DFT-r2SCAN predicts that A15 V₃Sn has a D_calc of 7.502 g cm⁻³, an average nearest-neighbour interatomic distance of 2.540 Å, a lattice constant a of 4.935 Å and a mean distance d_avg of the 14 nearest atoms from the V site of 2.868 Å. In the lab, V3Sn (Pm-3n) shows a = 4.98 Å (diffraction).

DFT-PBEsol predicts that NiRh₃Al₄ [Im3̄m, No. 229] has a D_calc of 7.663 g cm⁻³, an average nearest-neighbour interatomic distance of 2.557 Å, a lattice constant a of 5.906 Å, a mean bond length at the Ni site for 8-fold coordination of 2.557 Å and a mean bond length at the Rh site for 8-fold coordination of 2.557 Å.

DFT-PBEsol predicts that AuIn2 [Fm-3m] (-0.8% biaxial strain in the (001) plane) has a D_calc of 10.15 g cm⁻³, an average nearest-neighbour interatomic distance of 2.830 Å, a shortest Au–neighbor distance in the first coordination shell of 2.830 Å, a largest Au–ligand distance in the first coordination shell of 2.830 Å and an ε⊥ (normal to the (001) plane) of 1.186 %. In the lab, unstrained AuIn2 (Fm-3m) shows a density of 10.3 g/cm³.

DFT-r2SCAN gives Rb₂PtGe₂ [P3̄m1, No. 164] a D_calc of 4.041 g cm⁻³, an average nearest-neighbour interatomic distance of 2.762 Å, a lattice constant a of 5.970 Å, a lattice parameter c of 6.807 Å and an average distance from the Ge site to its first coordination shell of 2.181 Å.

DFT-r2SCAN gives cubic antiperovskite La₃AlN a D_calc of 5.746 g cm⁻³, an average nearest-neighbour interatomic distance of 2.759 Å, a lattice constant a of 5.095 Å and a mean distance d_avg of the 12 nearest atoms from the Al site of 3.603 Å. In the lab, it shows a = 5.095 Å (X-ray powder diffraction).

DFT-PBEsol predicts that MgGeP2 [I-42d] has a D_calc of 3.009 g cm⁻³, an average nearest-neighbour interatomic distance of 2.380 Å, a lattice constant a of 5.768 Å, a lattice parameter c of 10.54 Å and a mean distance d_avg of the 4 nearest atoms from the P site of 2.432 Å. In the lab, MgGeP2 (sphalerite, F-43m) shows a density of 2.92 g/cm³ (298 K, X-ray).

DFT-PBEsol predicts that Li₂Zn₂AsP [P4̄m2, No. 115] (2 + 2 superlattice) has a D_calc of 4.314 g cm⁻³, an average nearest-neighbour interatomic distance of 2.493 Å, a lattice constant a of 4.083 Å, a lattice parameter c of 11.57 Å, a mean bond length at the P site for 8-fold coordination of 2.479 Å and a mean bond length at the As site for 8-fold coordination of 2.525 Å.

DFT-PBEsol predicts that LiGa₃ [Pm3̄m, No. 221] has a D_calc of 5.636 g cm⁻³, an average nearest-neighbour interatomic distance of 2.824 Å, a lattice constant a of 3.993 Å and a mean distance d_avg of the 12 nearest atoms from the Li site of 2.824 Å.